Simulation summary

Formula  Symmetry  System  Theory  Remark  Result  lab value
B2 RuAl  -  constrained to the RuGa lattice  LDA  -  electronic density of states near the Fermi level (within about 0.2 eV) 0.772 states/eV per atom; mean Fermi velocity ⟨v_F⟩ 5.717 10⁵ m/s; G_VRH 113.4 GPa; E_VRH 290.2 GPa; elastic stiffness constant C11 336.8 GPa; elastic stiffness constant C12 160.7 GPa  unstrained RuAl (Pm-3m): shear modulus = 106 GPa (polycrystal, experimental column of Table 8), Young's modulus = 267 GPa
In2Ga2PSb3  R3m  constrained to the In2Ga2AsSb3 lattice  PBE  -  average nearest-neighbor distance 2.671 Å; average nearest-neighbor distance at the 4-coordinate P site 2.591 Å  -
InScN2  P3m1  -  PBEsol  -  V/N 11.8 Å3/atom  -
Ti2CdN2  P4mm  -  PBE  without LO-TO splitting  highest-frequency Γ mode without LO–TO splitting 609 1/cm  -
TeI  Aea2  -  PET-OMAD-S+D3(BJ) (machine-learned potential)  -  V/N 33.0 Å3/atom  TeI (P-1): volume = 38.50 Å³/atom (diffraction)
KBiCl4  -  sheet, on the lattice of AgBiCl4  r²SCAN  -  electron affinity (EA) 4.56 eV  -
HfZrSiGeO8  I-4m2  +2.4% isotropic strain within the (001) plane  PBE  -  lattice parameter a 6.875 Å; c-axis lattice parameter 6.078 Å; density ρ 5.762 g/cm³; average nearest-neighbor distance 1.791 Å; minimum first-shell coordination distance d_min of O 1.652 Å; maximum first-shell bond length around oxygen 1.764 Å  -
GaAlB2As4  Pmm2  -  rVV10  -  lowest zone-center optical phonon frequency (negative if imaginary) -157.2 1/cm  -